Sn1 Ti3 in No. 63, -1.5% biaxial strain in the (001) plane by DFT-PBEsol → density of states within about 0.2 eV of the Fermi energy 0.943 states/eV per atom, E(ε) − E(0) 6.047 meV atom⁻¹, mean in-plane stress σ_∥ (positive = tensile) -3.882 GPa
Ir3AlB in R-3m, on the lattice of Ir3InB by DFT-r2SCAN → computed bandgap energy 0.00 eV
C1 Nb3 Sb1 in No. 63 by PET-OMat-S (machine-learned potential) → bulk modulus B 160 GPa
Mo1 O6 Ta1 Ti1 in No. 163, +3% uniaxial strain along [11-20] by PBEsol+DMFT → highest long-lived on-site d-electron moment in the paramagnetic (PM) phase 2.762 μ_B, largest instantaneous d-shell magnetic moment 2.939 μ_B
Cs3 Nb1 O4 in No. 44, -0.75% biaxial strain in the (001) plane by DFT-r2SCAN → E(ε) − E(0) 0.598 meV atom⁻¹, mean in-plane stress σ_∥ (positive = tensile) -0.357 GPa
Cu6 Nb1 Te8 V1 in No. 115 by MACE-MPA-0 (machine-learned potential) → bulk modulus B 29 GPa
Au1 Sn1 in No. 221 by DFT-PBEsol → E_form -0.06 eV atom⁻¹ [observed: Au1 Sn1 (P63/mmc): formation enthalpy = -30.5 kJ/mol (at 273 K, by metal solution calorimetry)]
PdSe2Br6 in P-1 by r2SCAN+D3(BJ) → electron band mass 1.39 m_0
N1 Sn1 Ti3 in No. 63 by DFT-PBEsol (remark: without LO-TO splitting) → highest Γ-point phonon frequency 622 cm⁻¹
Se1 Te2 in No. 164 by RPA@r2SCAN → E_form 0.12 eV atom⁻¹
lithium niobate-type magnesium titanate, -2% biaxial strain in the (0001) plane by DFT-HSE06 → electron band mass 1.65 m_0
Ga2 Hg1 S1 Se3 in No. 1 by DFT-r2SCAN → m_h* (harmonic average over directions) 0.343 m_0
LaPt2GeSb in P4/nmm by DFT-PBEsol → E_form -0.97 eV atom⁻¹
Al2 Ga1 Hf3 Ir2 Pd1 in No. 38 by DFT-r2SCAN (remark: doubtful: the k-mesh, or the interpolation on it, may be too coarse) → refractive index n (λ = 589 nm) 3.708
hexagonal tantalum disilicide by LDA (VWN) → computed bandgap energy 0.00 eV [observed: band gap = 0 eV (a metal, no gap)]
tetragonal scheelite bismuth vanadate by DFT-PBEsol → electron band mass 1.05 m_0
C3H5NSe2 in No. 2 by DFT (LDA) → E_form -0.10 eV atom⁻¹
In1 Mg1 Ru1 in No. 38, -1.2% biaxial strain in the (001) plane by DFT-HSE06 → computed bandgap energy 0.00 eV
C7 Ge8 Si1 in No. 156, at 1.5 GPa by rev-vdW-DF2 → density of states within about 0.4 eV of the Fermi energy 0.248 states/eV per atom
CrPt2Ga in P4/mmm by AM05 → density of states within about 0.4 eV of the Fermi energy 0.413 states/eV per atom, highest spin moment of any atom 3.459 μ_B
C1 Cl1 N1 in No. 59, at 1.5 GPa by rVV10 (remark: without LO-TO splitting) → highest Γ-point phonon frequency 2226 cm⁻¹ [observed: C1 Cl1 N1 (Pmmn) at ambient pressure: highest zone-centre phonon = 2210 cm⁻¹ (polycrystal, 78 K, Raman)]
VSe2 (vanadium diselenide) in No. 164, spins alternating (10-11) planes by rev-vdW-DF2 → computed bandgap energy 0.00 eV
Co1 Ir1 Ta1 in No. 194 by DFT-PBEsol → lowest ω_opt(Γ) (< 0 if imaginary) 113.6 cm⁻¹
epsilon-indium sulfide, +1.5% uniaxial strain along [0001], other dimensions held by WC → computed direct gap E_g,dir 0.478 eV [observed: unstrained In2S3 (β, tetragonal, spinel type, I41/amd): smallest direct gap = 2.03 eV]
YGaO3 in R3c by v2-sregTM → computed direct gap E_g,dir 4.280 eV
ordered Ga0.625Al0.375Sb in No. 160 by DFT-PBEsol → computed direct gap E_g,dir 0.292 eV
ordered Mg0.25Hg0.75S in No. 215 by DFT (LDA) → m_h* (harmonic average over directions) 0.171 m_0, polycrystalline shear modulus in the Voigt-Reuss-Hill approximation 11.93 GPa, Young's modulus (Voigt–Reuss–Hill average) 33.78 GPa, stiffness matrix element C11 75.18 GPa, stiffness matrix element C12 62.80 GPa
LaScPd2InGa in P2/m by r2SCAN-L (remark: doubtful: it includes the strain energy of another functional's geometry) → E_form -0.77 eV atom⁻¹
Sc2InSbO6 in R3 by DFT-HSE06 → E_form -2.50 eV atom⁻¹
Al4 As1 Ga1 P4 in No. 160, +2.4% shear strain between [0001] and [11-20] by DFT-r2SCAN → m_h* (harmonic average over directions) 0.352 m_0, median optical transition energy E_med 5.093 eV, E(ε) − E(0) 1.710 meV atom⁻¹, shearing stress (τ) 1.091 GPa
CS2 (carbon disulfide) in No. 62 by DD-PBE0+SOC → computed bandgap energy 4.91 eV
Co4 Sc5 Sn1 in No. 123 by DFT (LDA) → magnetization M 0.00 μB/atom